Cd2HgS3 (space group I-4m2), neutral native Hg interstitial, 30-atom supercell at +1% (001) epitaxial strain by optB86b-vdW -> calculated largest gap near E_F 0.525 eV, calculated occupied-unoccupied gap 0.525 eV
ferroelectric lithium tantalate, (11-20) slab, 7.8 Å thick layer by PBE -> surface formation energy 1.25 J/m^2
MgCd2SeTe2 (space group Cm), (010) slab, 11.2 Å thick layer by r2SCAN -> electron affinity 3.73 eV
TiMo (space group C2/m), (110) slab, 6.9 Å thick layer by LDA -> surface formation energy 2.77 J/m^2
In3GaSbP3 (space group R3m) by PBEsol -> bulk modulus B_0 61 GPa
TiCoSi (space group Pnma), (100) slab, 9.1 Å thick layer by LDA -> work function φ 4.94 eV
GeSiO4 (space group P-421m), neutral Si-on-Ge antisite defect, 24-atom cell, chemical potentials of the pure elements by PBEsol (remark: doubtful) -> E_form -3.00 eV
Mn3Ir (space group P63/mmc), (0001) slab, 6.1 Å thick layer by r2SCAN (remark: doubtful) -> work function φ 5.06 eV
rock-salt indium(III) arsenide (space group Fm-3m), (001) slab, 14.4 Å thick layer by PBE -> electronic DOS in a window of about ±0.2 eV centered on the Fermi energy 0.641 states/eV per atom
TiO2 (space group Pnma) by PBE -> cell volume per atom 17.0 Å³/atom [experiment: TiO2 (P42/mnm): volume = 10.41 Å³/atom (diffraction)]
Pd5CdAs (space group P4/mmm), neutral Cd interstitial, 28-atom cell, from the pure elements by PBEsol (remark: doubtful: it includes the strain energy of another functional's geometry) -> E_form 0.36 eV
wurtzite gallium antimonide (space group P63mc), (10-10) slab, 3.7 Å thick layer by LAK (remark: doubtful: it includes the strain energy of another functional's geometry) -> surface formation energy 0.37 J/m^2
orthorhombic palladium monosilicide, (001) slab, 9.1 Å thick layer by PBEsol -> electronic DOS in a window of about ±0.2 eV centered on the Fermi energy 0.489 states/eV per atom
RuPtAl2 (space group Fm-3m), Au substituting for Pt, 1 in 8 by SevenNet-l3i5 (machine-learned potential) -> energy of substitution 1.59 eV
Tl2TiF6 (space group P-3m1) by PBEsol -> ΔE_f -2.75 eV per atom
PtNiSi2 (space group Pm) by PBEsol -> Ni–neighbour distance averaged over the 10 closest atoms 2.550 Å